ScVAl (Imma); r2SCAN; volume: 18.1 Å³ per atom
Cl8Co2RbSc (C2/m, no. 12); r2SCAN+U+rVV10 shifted to the HSE06 gap; refractive index at 589 nm (along b): 1.77; refractive index at 589 nm (at 35° from a): 1.78; refractive index at 589 nm (at 25° from c): 1.81
Ca2Mn2Si4O11(OH)4·2H2O (C2, no. 5); r2SCAN+U; mean Bader basin volume (Ca): 12.2 Å³; mean Bader basin volume (Mn): 7.9 Å³; mean Bader basin volume (H): 1.8 Å³; mean Bader basin volume (Si): 2.8 Å³; mean Bader basin volume (O): 15.7 Å³
CrFeP2 (Pmn21); r2SCAN; field gradient Vzz (Cr): 1.22 ×10²¹ V/m²; field gradient's asymmetry (Cr): 0.93; quadrupole coupling size (Cr): 4.42 MHz; highest NQR line (Cr): 2.51 MHz; field gradient Vzz (Fe): -3.96 ×10²¹ V/m²; field gradient's asymmetry (Fe): 0.86
GePb2S4 (P2_1/c, no. 14); r2SCAN+rVV10; electron mass (at 5° from the normal to the ab plane): 0.40 m_e; electron mass (at 5° from a): 1.2 m_e; electron mass (along b): 1.4 m_e
ThGeO4 (I41/a); r2SCAN; bulk modulus: 189 GPa [measured: bulk modulus 186 GPa (powder, synchrotron XRD in diamond-anvil cell)]
Au2NbGa (P4/mmm); r2SCAN; mean Bader charge (Au): -0.82 e; mean Bader charge (Nb): 1.14 e; mean Bader charge (Ga): 0.50 e
Ag2Cu2La (I4/mmm, no. 139); r2SCAN; absorption of a small sphere in water (400 to 700 nm): 26 μm²/μm³; absorption of a small sphere in water (700 to 1350 nm): 3.9 μm²/μm³
LaNiRhSbAs (P4/nmm); r2SCAN; electrons per atom (filled shells, Rh 4d): 8.5; band centre from the Fermi level (filled shells, Rh 4d): -2.70 eV; electrons per atom (filled shells, Sb 5s): 1.5; band centre from the Fermi level (filled shells, Sb 5s): -10.34 eV; electrons per atom (filled shells, Sb 5p): 3.4; band centre from the Fermi level (filled shells, Sb 5p): -3.88 eV
Au4Cu5Zn (C2/m, no. 12); r2SCAN; elastic constant (C46): 8.0 GPa
Ag3Mg2 (I4/mmm, no. 139); r2SCAN; bulk modulus: 76 GPa
LaNiCu (Pmma); r2SCAN (remark: metallic, and in good metals electrons carry most of the heat); bulk over shear modulus: 4.95; longitudinal sound speed: 3.73 km/s; transverse sound speed: 1.49 km/s; mean sound speed: 1.69 km/s; Debye temperature: 185 K; minimum lattice thermal conductivity: 0.51 W/(m K)
H5Li7N4 (Pna2_1, no. 33); r2SCAN; calculated least direct gap: 2.98 eV
As2O6Rh (C2/m, no. 12); r2SCAN; elastic constant (C11): 355 GPa; elastic constant (C12): 164 GPa; elastic constant (C13): 85.2 GPa; elastic constant (C22): 437 GPa; elastic constant (C23): 114 GPa; elastic constant (C33): 226 GPa
La2Pd2Zn3 (C2/m, no. 12); r2SCAN; interband ε2 (3 eV): 8.9; interband ε2 (5 eV): 6.3
As3PS3Sc8 (R-3m, no. 166); r2SCAN; mean Bader charge (Sc): 1.54 e; mean Bader charge (As): -1.85 e; mean Bader charge (P): -1.90 e; mean Bader charge (S): -1.62 e
SrNiAgGe2 (I-4m2); r2SCAN; interband ε2 (3 eV): 11; interband ε2 (5 eV): 6.9
FeGe2In3Sc3 (P-62m, no. 189); r2SCAN; quadrupole coupling size (Ge): 31.3 MHz; highest NQR line (Ge): 5.22 MHz
Hg4Se6Si (Cc, no. 9); r2SCAN+rVV10; calculated least direct gap: 0.32 eV; calculated band gap with spin-orbit coupling: 0.26 eV
NaGaSi3O8 (P-1); r2SCAN; electron density of states mass: 0.50 m_e; effective density of conduction states at 300 K: 8.9e+18 per cm³; distance to the next conduction band: 2.45 eV; hole mass: 7.4 m_e; hole density of states mass: 11 m_e; effective density of valence states at 300 K: 9.7e+20 per cm³
Al2Pd3Zn (P4/mmm, no. 123); r2SCAN; interband ε2 (0.5 eV): 74; interband ε2 (0.75 eV): 21; interband ε2 (1 eV): 9.0; interband ε2 (1.25 eV): 4.3; interband ε2 (1.5 eV): 2.6; interband ε2 (2 eV): 2.4
AmLaO5RaZn (Fmmm, no. 69); r2SCAN; calculated least direct gap: 0.44 eV; calculated band gap with spin-orbit coupling: 0.22 eV
Co2Fe5Ni3 (C2/m, no. 12); r2SCAN; volume: 11.4 Å³ per atom
Al8V (I4/mmm, no. 139); r2SCAN; reflectance (450 nm): 74 %; reflectance (550 nm): 72 %; reflectance (633 nm): 74 %; reflectance (650 nm): 74 %